DFT results

Formula	Space group	System	Method	Remark	Result	measured
orthorhombic Ge$_{3}$C$_{2}$	Imm2, orthorhombic	-	DFT-LDA	-	density of states within about 0.2 eV of the Fermi level 0.145 states/eV per atom	-
diamond-cubic germanium	Fd$\bar{3}$m, cubic	-	DFT (PBEsol)	-	density of states within about 0.2 eV of the Fermi level 0.018 states/eV per atom; shear modulus (Hill average) 47.92 GPa; Young's modulus (Hill average) 116.2 GPa; elastic constant C11 114.5 GPa; elastic constant C12 43.82 GPa; elastic constant C44 58.77 GPa	shear modulus 56.46 GPa, Young's modulus 131.1 GPa (298 K), C11 128.5 GPa, C12 48.3 GPa (single crystal, 298 K, adiabatic), C44 68 GPa (single crystal, 298 K, adiabatic)
rhombohedral LiCu	R$\bar{3}$m, rhombohedral	-	DFT (PBE)	-	density of states within about 0.2 eV of the Fermi level 0.334 states/eV per atom	-
tetragonal Pb$_{2}$FeNbO$_{6}$	P4/mmm, tetragonal	-	r2SCAN meta-GGA	-	density of states within about 0.2 eV of the Fermi level 0.109 states/eV per atom; spin polarisation near the Fermi level -43.00 %; largest spin moment on one atom 4.041 μB	PbFe0.5Nb0.5O3 (alloy, rhombohedral perovskite, R3): ordered moment 2.55 μB (polycrystal, for Fe, 4.2 K, neutron diffraction)
chromium aluminum carbide MAX phase	P6$_{3}$/mmc, hexagonal	-	DFT-LDA	-	density of states within about 0.2 eV of the Fermi level 0.844 states/eV per atom	-
tetragonal MnFePt$_{6}$	P4/mmm, tetragonal	-	DFT (PBEsol)	-	density of states within about 0.2 eV of the Fermi level 0.823 states/eV per atom; spin polarisation near the Fermi level -6.58 %; largest spin moment on one atom 3.717 μB	-
cubic Ta$_{3}$Ag	Pm$\bar{3}$m, cubic	-	DFT (PBE)	-	density of states within about 0.2 eV of the Fermi level 1.207 states/eV per atom; mean Fermi velocity 3.577 10⁵ m/s	-
monoclinic Ag$_{2}$CuSn	P2$_{1}$/m, monoclinic	-	WC	-	density of states within about 0.2 eV of the Fermi level 0.257 states/eV per atom	-
orthorhombic TiTa	Cmmm, orthorhombic	lattice parameters set to TiW values	DFT-LDA	-	density of states within about 0.2 eV of the Fermi level 1.480 states/eV per atom; mean Fermi velocity 4.242 10⁵ m/s	-
cubic Nb$_{3}$Ga	Pm$\bar{3}$m, cubic	-	DFT (PBE)	doubtful: the k-mesh, or the interpolation on it, may be too coarse	density of states within about 0.2 eV of the Fermi level 1.167 states/eV per atom; mean Fermi velocity 3.292 10⁵ m/s	-
rhombohedral Ti$_{4}$AlN$_{5}$	R$\bar{3}$m, rhombohedral	lattice parameters set to Sc$_{4}$AlN$_{5}$ values	optB88-vdW	-	density of states within about 0.2 eV of the Fermi level 0.400 states/eV per atom	-
PbSi4C3Ge2	P3m1	-	DFT (PBE)	-	density of states within about 0.2 eV of the Fermi level 0.198 states/eV per atom	-
monoclinic Ti$_{3}$VSi$_{3}$Ge	Pm, monoclinic	(010) biaxial strain, ε = -1%	DFT (PBEsol)	-	density of states within about 0.2 eV of the Fermi level 0.637 states/eV per atom; energy relative to the unstrained cell 1.866 meV/atom; mean in-plane stress, positive in tension -2.079 GPa	-
tetragonal AlWCo$_{6}$	P4/mmm, tetragonal	-	DFT (PBE)	-	density of states within about 0.2 eV of the Fermi level 1.152 states/eV per atom; spin polarisation near the Fermi level -25.18 %; largest spin moment on one atom 0.604 μB	-
bcc gold	-	-	DFT (PBE)	doubtful	density of states within about 0.2 eV of the Fermi level 0.293 states/eV per atom	-
TiSTe	-	atomically thin sheet	RPBE	doubtful	density of states within about 0.2 eV of the Fermi level 0.376 states/eV per atom	-
trigonal TaNbCN	P3m1, trigonal	+1% equibiaxial strain in (0001), other strain components zero	DFT (PBE)	-	density of states within about 0.2 eV of the Fermi level 0.430 states/eV per atom; mean Fermi velocity 4.455 10⁵ m/s; energy relative to the unstrained cell 4.930 meV/atom; mean in-plane stress, positive in tension 7.279 GPa	-
monoclinic RuIrCo$_{2}$	C2/m, monoclinic	uniaxially strained by +1.6% along [010]	DFT-LDA	-	density of states within about 0.2 eV of the Fermi level 1.476 states/eV per atom; mean Fermi velocity 3.270 10⁵ m/s; spin polarisation near the Fermi level -8.32 %; largest spin moment on one atom 1.282 μB	-
rhombohedral ordered Ta$_{0.4}$Nb$_{0.6}$P	R$\bar{3}$m, rhombohedral	-	r2SCAN meta-GGA	doubtful	density of states within about 0.2 eV of the Fermi level 0.654 states/eV per atom	-
B2 ruthenium aluminide	Pm$\bar{3}$m, cubic	uniaxially strained by +2.4% along [110]	BLYP	-	density of states within about 0.2 eV of the Fermi level 0.850 states/eV per atom; mean Fermi velocity 5.174 10⁵ m/s; energy relative to the unstrained cell 5.809 meV/atom; uniaxial stress, positive in tension 5.491 GPa	-
hexagonal ordered CdSe$_{0.5}$Te$_{0.5}$	P$\bar{6}$m2, hexagonal	at 4.5 GPa	DFT (PBEsol)	-	density of states within about 0.2 eV of the Fermi level 0.133 states/eV per atom	-
rhombohedral In$_{3}$Te$_{4}$	R$\bar{3}$m, rhombohedral	(0001) biaxial strain, ε = +2.4%	vdW-DF-cx	-	density of states within about 0.2 eV of the Fermi level 0.280 states/eV per atom	-
monoclinic PtPdNi$_{2}$Si$_{4}$	Pm, monoclinic	(010) biaxial strain, ε = -1%	DFT (PBEsol)	-	density of states within about 0.2 eV of the Fermi level 0.313 states/eV per atom; energy relative to the unstrained cell 1.521 meV/atom; mean in-plane stress, positive in tension -1.728 GPa	-
tetragonal CaIn$_{2}$Si$_{2}$	P4mm, tetragonal	(001) biaxial strain, ε = +2%	DFT (PBEsol)	doubtful	density of states within about 0.2 eV of the Fermi level 0.190 states/eV per atom	-